First-principles data

- CoRu3Ti3W [P4mm, No. 99]: MACE-MPA-0 (machine-learned potential) volume 14.3 Å³/atom
- TaV7 [I4/mmm, No. 139]: DFT-PBEsol volume 13.6 Å³/atom
- LiZnGe [P63/mmc]: optB88-vdW volume 16.8 Å³/atom; vs experimental value: LiZnGe (P-6m2): volume = 16.49 Å³/atom (diffraction)
- Na4HgP2 [R-3m]: DFT-r2SCAN volume 26.0 Å³/atom; vs experimental value: volume = 26.32 Å³/atom (diffraction)
- Sr2Mg2ZnAu3Al4 [Cm]: SevenNet-l3i5 (machine-learned potential) volume 22.0 Å³/atom
- ordered GaO3Br0.5Cl0.5 [R3m, No. 160]: DFT-PBEsol volume 16.5 Å³/atom
- Ca2MoO4 [Cmce], at 8 GPa: MACE-MPA-0 (machine-learned potential) volume 12.9 Å³/atom
- Ag2CuF4 [Cmce]: SevenNet-0 (machine-learned potential) (remark: doubtful: it relaxed to a cell whose proportions differ from the given one's by over 8%) volume 16.3 Å³/atom
- CMgTi2 [R3m, No. 160]: r2SCAN+rVV10 volume 15.4 Å³/atom
- ordered FeGa0.2Al0.8 [P4/mmm, No. 123]: DFT-PBEsol volume 11.5 Å³/atom
- Si4Ti3V2 [P21/c, No. 14], ε_biax = +0.75% in the (001) plane: DFT-r2SCAN volume 14.5 Å³/atom
- pyrochlore La2O7Zr2, ε_biax = +2.4% in the (111) plane: r2SCAN+SOC volume 14.8 Å³/atom; vs experimental value: unstrained La2O7Zr2 (Fd-3m): volume = 14.26 Å³/atom (diffraction)
- Al2Ga3N4P [R3m, No. 160], +1.2% [0001] uniaxial strain: DFT-r2SCAN volume 12.6 Å³/atom
- Ga3Al2N2Sb3 [Cm]: DFT-r2SCAN volume 20.1 Å³/atom
- In3S4 [Fd-3m], +2% biaxial strain in the (001) plane: SevenNet-0 (machine-learned potential) volume 25.3 Å³/atom; vs experimental value: unstrained In3S4 (Fd-3m): volume = 22.02 Å³/atom (diffraction)
- BaPt2Sb2 [I4/mmm]: DFT (LDA) volume 24.3 Å³/atom
- AuCs2H5 [I4mm, No. 107], ε_biax = -2% in the (001) plane: SevenNet-l3i5 (machine-learned potential) volume 22.5 Å³/atom
- MoRh5RuTa [Pmm2, No. 25]: DFT-PBEsol volume 14.1 Å³/atom
- Au3In2 [P-3m1, No. 164]: DFT-PBEsol volume 20.8 Å³/atom
- Ta8Co [I4/mmm], -3% biaxial strain in the (001) plane: r2SCAN+rVV10 volume 16.5 Å³/atom
- MnPd5Si [P4/mmm], +3.6% biaxial strain in the (001) plane: DFT-PBEsol volume 15.1 Å³/atom
- As2Ba2Hg [Cmc21, No. 36], ε_biax = -0.8% in the (001) plane: DFT-PBEsol volume 31.2 Å³/atom
- ordered Cd0.375Zn0.625Se0.5Te0.5 [R3m, No. 160]: PET-OMat-S (machine-learned potential) volume 29.0 Å³/atom
- C8H24Cl2AgN4O8 [P-1, No. 2]: rVV10 volume 9.0 Å³/atom
- SnTiPt2Se8 [P2/m]: rVV10 volume 23.7 Å³/atom
- CdI3Li [C2/m, No. 12], -1.6% [100] uniaxial strain: r2SCAN+D3(BJ) volume 36.4 Å³/atom
- BiGaPt2Zr2 [I-42d, No. 122], ε_biax = +1% in the (110) plane: DFT-r2SCAN volume 21.6 Å³/atom
- C3H7NO2 [P-1], at 1 GPa: HSE06+D3 volume 8.3 Å³/atom; vs experimental value: C3H7NO2 (P-1) at ambient pressure: volume = 9.91 Å³/atom (diffraction)
- As2OSc2Tl2 [I4/mmm, No. 139]: rev-vdW-DF2 volume 22.6 Å³/atom
- Ba2OS3Sn [Immm, No. 71]: DFT-r2SCAN volume 24.3 Å³/atom
- Bi2Te3 [Fdd2, No. 43], ε_biax = +1% in the (100) plane: GFN1-xTB (tight binding) (remark: doubtful: it relaxed to a cell whose proportions differ from the given one's by over 8%) volume 29.2 Å³/atom; vs experimental value: unstrained Bi2Te3 (R-3m): volume = 33.95 Å³/atom (diffraction)
- Cs2F6RbSb [Fm-3m, No. 225]: PET-OMAD-S (machine-learned potential) volume 22.7 Å³/atom